Calculated properties

CsCl-type cobalt monosilicide, -1.5% (001) biaxial strain / r²SCAN / net magnetic moment 0.4 μB per atom
Ba2 Mn1 O2 S1 Se1 Zn1 (space group No. 156), spin-restricted / PBEsol / energy relative to the ferromagnetic start 1416 meV per Mn atom
Al4SiC4 (space group P63mc), +2% uniaxial strain along [0001], other dimensions held / r2SCANh / calculated smallest direct gap 2.751 eV [lab value: unstrained Al4SiC4 (hexagonal wurtzite-type Al4SiC4, P63mc): smallest direct gap = 3.2 eV (phase modulated spectroscopic ellipsometry)]
PuSn2 (space group Cmmm) / PET-OMat-S (machine-learned potential) (remark: doubtful: it relaxed to a cell whose proportions differ from the given one's by over 8%) / formation energy -0.3 eV per atom
Al4 Cu1 Ru1 (space group No. 12) / MS2 (remark: doubtful: it includes the strain energy of another functional's geometry) / formation energy -0.4 eV per atom
C2 F6 Se1 (space group No. 11), lattice parameters set to C2F6S values / r2SCAN+D3(BJ) / calculated smallest direct gap 1.180 eV
Hg5 Se4 Sn1 Te2 (space group No. 6), lattice parameters set to Pb5SnSe4Te2 values / PBEsol / density of states within about 0.4 eV of the Fermi level 0.442 states/eV per atom
At1 Ba2 Na1 O6 (space group No. 225), [001] axis strained uniaxially by -1.2% / HSE06 / volume 15 Å³ per atom
Ag2 S3 Sn1 Te1 Zn1 (space group No. 8), +3% [100]/[010] shear strain / MN15 / calculated smallest direct gap 2.310 eV
Ag2CuBi3 (space group P3m1) / PBEsol / density of states within about 0.2 eV of the Fermi level 0.348 states/eV per atom
PtS (space group P42/m), +1.5% shear strain between [100] and [001] / r²SCAN / mean electron effective mass 0.71 electron masses
C12H30I4N2 (space group No. 12), under 3 GPa / HSE06 / mean electron effective mass 1.68 electron masses